- BeZnS2 (beryllium zinc sulfide) (space group Pmc21), (010) slab, film thickness 12.5 Å: GGA-PBEsol computed band gap 3.0 eV
- LaOH(110) slab (space group F-43m), film thickness 9.9 Å: HSE12s computed band gap 4.2 eV
- W2S3Te (space group C2/m): HSE06+D3(BJ) computed band gap 1.1 eV
- Mg3PdZn intermetallic (space group C2/m): r²SCAN computed band gap 0.0 eV
- GaAlSSe2 (space group Cc), (010) surface, 11.5 Å film: GGA-PBEsol computed band gap 2.0 eV
- BaCaSb (space group P4/nmm), (100) surface, 12.3 Å film: HSE12s computed band gap 0.0 eV
- CoNi2Ga6 intermetallic (space group P-3m1), (10-10) slab, film thickness 13.8 Å: GGA-PBEsol computed band gap 0.0 eV
- Fe2Pd8Au, (001) film, about 12 Å thick (on the ordered crystal's own axes), with Cu for the outermost Pd: r²SCAN computed band gap 0.0 eV
- Na7LiO8 (sodium lithium oxide) (space group C2/m): HSE06 computed band gap 4.0 eV
- RuBiO4 (ruthenium bismuth oxide) (space group P21/c): HSE06 computed band gap 0.0 eV
- Cu2HgGeTe4 (space group Fmm2): HSE06 computed band gap 0.4 eV
- Cu3Sc2InO6 (copper scandium indium oxide) (space group C2/m): DD-RSH-CAM computed band gap 4.0 eV
- MnPd2O6 (space group P-31m), sheet, 1 layer: HSE12 computed band gap 3.8 eV
- 1T'-WTe2 (space group P21/m), sheet, 3 layers: optB88-vdW computed band gap 0.0 eV; vs lab value: WTe2 (1T'): band gap = 0.06 eV (monolayer, film, epitaxial, approximate, spin-orbit gap, STS and ARPES)
- perovskite lanthanum vanadite(100) slab (space group Pnma), film thickness 8.2 Å: HSE06 (remark: not the ground state; doubtful) computed band gap 2.0 eV; vs lab value: bulk LaVO3 (Pnma): band gap = 1.1 eV (optical spectroscopy)
- AgIn3 intermetallic (space group P-6m2), (11-20) slab, film thickness 4.8 Å: r²SCAN computed band gap 0.0 eV